Computed values

[TPSS] F2 O1 Sb2 Sr2 Ti2 (I4/mmm), +2% (001) biaxial strain: electronic DOS in a window of about ±0.2 eV centered on the Fermi energy = 0.430 states/eV per atom
[SCAN+rVV10] Pd3In (Pm-3m): electronic DOS in a window of about ±0.2 eV centered on the Fermi energy = 0.765 states/eV per atom, Fermi velocity averaged over the Fermi surface = 3.745 10⁵ m/s
[MS2] Al4 As1 Bi1 N2 (P3m1), at 10 GPa: electronic DOS in a window of about ±0.2 eV centered on the Fermi energy = 0.219 states/eV per atom
[r2SCAN] ordered Sn2Ge0.5Si0.5C (Pm), +1.5% [100] uniaxial strain: electronic DOS in a window of about ±0.2 eV centered on the Fermi energy = 0.192 states/eV per atom, strain energy per atom = 2.060 meV/atom, applied uniaxial stress (σ > 0 for tension) = 1.972 GPa
[BEEF-vdW] C1 In2 Mo2 (P63/mmc): electronic DOS in a window of about ±0.2 eV centered on the Fermi energy = 0.552 states/eV per atom
[rev-vdW-DF2] SrPtGe3 (I4mm), -3% biaxial strain in the (001) plane: electronic DOS in a window of about ±0.2 eV centered on the Fermi energy = 0.313 states/eV per atom, strain energy per atom = 13.19 meV/atom, average in-plane stress (tensile positive) = -3.385 GPa
[PBEsol] C2 Hf1 Mo2 (R-3m): electronic DOS in a window of about ±0.2 eV centered on the Fermi energy = 0.538 states/eV per atom
[r2SCAN] Fe3 Si1 (Fm-3m): electronic DOS in a window of about ±0.2 eV centered on the Fermi energy = 0.724 states/eV per atom, Fermi velocity averaged over the Fermi surface = 4.052 10⁵ m/s, spin polarization around the Fermi energy = -43.60 %, elastic tensor component C11 = 185.1 GPa, elastic tensor component C12 = 170.6 GPa, elastic tensor component C44 = 128.7 GPa; vs lab value: C11 = 232 GPa (single crystal, 293 K, ultrasonic), C12 = 156 GPa (single crystal, 293 K, ultrasonic), C44 = 135 GPa (single crystal, 293 K, ultrasonic)
[LDA] D1a MoNi4, -1% (110) biaxial strain: electronic DOS in a window of about ±0.2 eV centered on the Fermi energy = 1.002 states/eV per atom
[OFR2] L10 FePt (P4/mmm), at 4 GPa: electronic DOS in a window of about ±0.2 eV centered on the Fermi energy = 0.590 states/eV per atom, Fermi velocity averaged over the Fermi surface = 5.435 10⁵ m/s, spin polarization around the Fermi energy = -37.55 %, maximum site-projected spin moment = 2.929 μ_B; vs lab value: FePt (P4/mmm): ordered moment = 2.8 μB (for Fe, by neutron diffraction, on a bulk sample)
[LDA] Pd1 Se1 (P63/mmc): electronic DOS in a window of about ±0.2 eV centered on the Fermi energy = 0.473 states/eV per atom, energy per atom referenced to the R-3m structure = -48.78 meV/atom
[vdW-DF-cx] Mg1 N1 Zr3 (Pm-3m): electronic DOS in a window of about ±0.2 eV centered on the Fermi energy = 0.483 states/eV per atom, G_H = 72.05 GPa, E_VRH = 183.3 GPa, elastic tensor component C11 = 233.3 GPa, elastic tensor component C12 = 84.09 GPa, elastic tensor component C44 = 70.41 GPa
[HSEsol] Ni6 Pt1 W1 (P4/mmm): electronic DOS in a window of about ±0.2 eV centered on the Fermi energy = 0.335 states/eV per atom
[TPSS] Al (Pm-3n): electronic DOS in a window of about ±0.2 eV centered on the Fermi energy = 0.397 states/eV per atom
[HSE06] Hf1 Ir6 Sn1 (P4/mmm): electronic DOS in a window of about ±0.2 eV centered on the Fermi energy = 0.409 states/eV per atom
[LDA] PdAgSn (P4/nmm), on the lattice of PdNiSn: electronic DOS in a window of about ±0.2 eV centered on the Fermi energy = 0.383 states/eV per atom
[r2SCAN] PtPd2Ge4 (R-3m): electronic DOS in a window of about ±0.2 eV centered on the Fermi energy = 0.341 states/eV per atom
[r2SCAN-L] La2 Mg1 O6 Ta1 (R-3): electronic DOS in a window of about ±0.2 eV centered on the Fermi energy = 0.428 states/eV per atom
[HSE06] B6 Ti1 V1 (Cm): electronic DOS in a window of about ±0.2 eV centered on the Fermi energy = 0.159 states/eV per atom, G_H = 260.2 GPa, E_VRH = 588.6 GPa, VRH Poisson's ratio = 0.131, v_L (polycrystal) = 11.97 km/s, isotropic aggregate V_S = 7.802 km/s
[r2SCAN] Cu1 Se1 Te1 Ti6 (P-6): electronic DOS in a window of about ±0.2 eV centered on the Fermi energy = 0.600 states/eV per atom
[PBEsol] Sc2 Sn3 (Immm): electronic DOS in a window of about ±0.2 eV centered on the Fermi energy = 0.602 states/eV per atom
[r2SCAN+SOC] Mg4 Pd1 Zn2 (R-3m), same cell size and shape as Mg4PdAu2: electronic DOS in a window of about ±0.2 eV centered on the Fermi energy = 0.299 states/eV per atom
[BEEF-vdW] Co1 Ru7 W2 (P3m1): electronic DOS in a window of about ±0.2 eV centered on the Fermi energy = 0.913 states/eV per atom, spin polarization around the Fermi energy = -2.88 %, maximum site-projected spin moment = 0.606 μ_B
[WC] F6 Li2 Mo1 (P312): electronic DOS in a window of about ±0.2 eV centered on the Fermi energy = 0.858 states/eV per atom, spin polarization around the Fermi energy = 100 %, maximum site-projected spin moment = 1.558 μ_B
[LAK] TaPt6Ge (P4/mmm): electronic DOS in a window of about ±0.2 eV centered on the Fermi energy = 0.502 states/eV per atom
[HISS] Pd2 Pt1 Zn6 (C2/m), -0.75% (001) biaxial strain: electronic DOS in a window of about ±0.2 eV centered on the Fermi energy = 0.198 states/eV per atom, strain energy per atom = 0.816 meV/atom, average in-plane stress (tensile positive) = -1.135 GPa
[r2SCAN] Zr4AlCdC2 (P-6m2): electronic DOS in a window of about ±0.2 eV centered on the Fermi energy = 0.507 states/eV per atom
[LDA] Ru2IrCo3Ni2 (Pmmm), -1.5% biaxial strain in the (001) plane: electronic DOS in a window of about ±0.2 eV centered on the Fermi energy = 1.398 states/eV per atom, spin polarization around the Fermi energy = -13.37 %, maximum site-projected spin moment = 1.222 μ_B
[PBEsol+SOC] B1 Pb1 Zr2 (R-3m): electronic DOS in a window of about ±0.2 eV centered on the Fermi energy = 0.324 states/eV per atom, Fermi velocity averaged over the Fermi surface = 5.589 10⁵ m/s
[AM05] Ge6 Ta1 V2 (C222): electronic DOS in a window of about ±0.2 eV centered on the Fermi energy = 0.517 states/eV per atom
[PBEsol] ordered LaIr2Ge0.5Si1.5 (P-4m2) (remark: doubtful): electronic DOS in a window of about ±0.2 eV centered on the Fermi energy = 0.573 states/eV per atom
[WC] Hf3TiBi2As2 (P3m1): electronic DOS in a window of about ±0.2 eV centered on the Fermi energy = 0.292 states/eV per atom